Calculated properties

rutile vanadium dioxide (space group P4_2/mnm) / DFT (r2SCAN) / volume: 9.7 Å³ per atom; vs expt.: volume = 9.77 Å³/atom (diffraction)
rhombohedral bismuth iodide (space group R-3) / HSE06+D3 / volume: 40.3 Å³ per atom; vs expt.: volume = 42.23 Å³/atom (diffraction)
Au4TiTe4 (space group P-43m) / r²SCAN+rVV10 / volume: 27.4 Å³ per atom
Zr3Pb2H4 (space group I4/mmm) / DFT (r2SCAN) / volume: 14.3 Å³ per atom
PbHg3Si2F18 (space group P-3) / HSE06+D3 / volume: 13.7 Å³ per atom
PbCl2 (space group P4/nmm) / HSE06+D3 / volume: 25.4 Å³ per atom; vs expt.: PbCl2 (Pnma): volume = 25.91 Å³/atom (diffraction)
PrNiBC (space group P4/nmm) / DFT (r2SCAN) / volume: 13.4 Å³ per atom
LiSrBi (space group Pnma) / r²SCAN+rVV10 / volume: 28.6 Å³ per atom
BaLu2Te4 (space group Pnma) / r²SCAN+rVV10 / volume: 33.9 Å³ per atom; vs expt.: volume = 33.78 Å³/atom (293 K, diffraction)
TlCuRh2Se4 (space group R3m) / r²SCAN+rVV10 / volume: 20.5 Å³ per atom
Pt2Ga3 (space group P-3m1) / DFT (r2SCAN) / volume: 16.4 Å³ per atom; vs expt.: volume = 15.95 Å³/atom (diffraction)
Sm6Cu16Al7 (space group Fm-3m) / DFT (r2SCAN) / volume: 16.4 Å³ per atom
NaLuO2 (space group R-3m) / DFT (r2SCAN) / volume: 13.1 Å³ per atom
Pb5Sn4Te10 (space group C2/m) / DFT (r2SCAN) / volume: 34.0 Å³ per atom
LaMgSi (space group Pnma) / DFT (r2SCAN) / volume: 24.4 Å³ per atom
BaOs2B2 (space group Fddd) / DFT (r2SCAN) / volume: 16.1 Å³ per atom
LaNiBC (space group P4/nmm) / DFT (r2SCAN) / volume: 13.9 Å³ per atom
HoCuSi (space group P6_3/mmc) / DFT (r2SCAN) / volume: 18.2 Å³ per atom; vs expt.: volume = 18.17 Å³/atom (diffraction)
Ga2ZrTiSe2 (space group P4mm) / r²SCAN+rVV10 / volume: 18.1 Å³ per atom
Li3Ba4RhP2 (space group R3m) / DFT (r2SCAN) / volume: 29.9 Å³ per atom
Pt2Hg (space group Fd-3m) / DFT (PBE) / volume: 18.4 Å³ per atom
Rh7Ga8 (space group R-3m) / DFT (r2SCAN) / volume: 14.2 Å³ per atom
LaAuAl (space group Pnma) / DFT (r2SCAN) / volume: 23.2 Å³ per atom
InHf2TaO8 (space group C2/c) / DFT (r2SCAN) / volume: 12.2 Å³ per atom
Na2Yb3 (space group P-3m1), nonmagnetic calculation / r²SCAN+rVV10 / volume: 35.7 Å³ per atom
BiCdO2Cl (space group R-3m) / r²SCAN+rVV10 / volume: 19.9 Å³ per atom; vs expt.: BiCdO2Cl (P21/m): volume = 18.65 Å³/atom (293 K, diffraction)
Tl2Ca3O6 (space group C2/m) / DFT (r2SCAN) / volume: 14.9 Å³ per atom; vs expt.: Tl2Ca3O6 (Pbam): volume = 14.08 Å³/atom (diffraction)
Pa2NiIn4Te2 (space group I-4m2) / DFT (r2SCAN) / volume: 25.4 Å³ per atom
Lu2Hf (space group C2/m) / DFT (r2SCAN) / volume: 26.3 Å³ per atom
Ac2PdAs2 (space group R3m) / DFT (r2SCAN) / volume: 27.8 Å³ per atom
ThHfN2 (space group R-3m) / DFT (r2SCAN) / volume: 14.1 Å³ per atom
KLaTi2O6 (space group Cmcm) / DFT (r2SCAN) / volume: 12.8 Å³ per atom